GW (G0W0@HSE06) run on BiAuTe2 in R-3m finished: computed energy gap = 1.13 eV
LDA run on ZnIn2Cl4 in C2/m finished: bulk elastic modulus = 33 GPa
GGA-PBEsol run on orthorhombic K₃H₂F in Immm, #71 finished: computed direct gap E_g,dir = 3.897 eV
r²SCAN run on trigonal YTlGeI₆ in P312, #149 (remark: without LO-TO splitting) finished: ω_max(Γ) = 169 cm-1
rVV10 run on rhombohedral GeBi₂Te₄ in R3̄m, #166 finished: atomic volume = 33.9 Å³ per atom; vs expt.: volume 29.61 Å³/atom (diffraction)
r²SCAN run on LaYCu2Ge2 in P-3m1 finished: ρ_0 × λ (∥ c) = 66.78 10⁻¹⁶ Ω m²
MN15 run on HfGeO4 in I41/amd finished: computed energy gap = 8.23 eV
GGA-PBEsol run on Sc3AlO in Pm-3m finished: atomic volume = 16.3 Å³ per atom
r²SCAN run on ZrRh2 in Fd-3m finished: atomic volume = 16.4 Å³ per atom
MACE-MPA-0 (machine-learned potential) run on cubic Ba₂MnTeO₆ in Fm3̄m, #225, +0.75% biaxial strain in the (001) plane (remark: not the ground state) finished: strain energy E_s = 0.875 meV/atom, mean in-plane stress σ_∥ (positive = tensile) = 1.251 GPa
GGA-PBEsol run on orthorhombic Ti₂MoAl₅ in Pmm2, #25 finished: lowest zone-center optical phonon frequency (negative if imaginary) = 164.2 cm-1, electron-phonon mass enhancement parameter λ = 0.608, electronic mean free path at room temperature = 3.985 nm
mBJ run on tetragonal In₂SnSe in I4̄2d, #122 (remark: doubtful: the gap is so narrow that the bands may be crossed or inverted) finished: computed direct gap E_g,dir = 0.066 eV
r²SCAN run on chalcopyrite copper indium diselenide in I4̄2d, #122, +2.4% biaxial strain in the (110) plane, other dimensions held finished: mean NN distance = 2.509 angstrom, shortest In nearest-neighbour distance = 2.650 angstrom, d_max from In to its first coordination shell = 2.661 angstrom
r²SCAN run on orthorhombic Cu₂ZnI₂Cl₂ in Cmm2, #35 finished: enthalpy of formation = -0.71 eV atom⁻¹
r²SCAN run on Ac2NSeI in C2/m finished: enthalpy of formation = -1.98 eV atom⁻¹
MN15 run on beta-beryllia finished: computed direct gap E_g,dir = 10.75 eV; vs expt.: BeO (P63mc): band gap 10.6 eV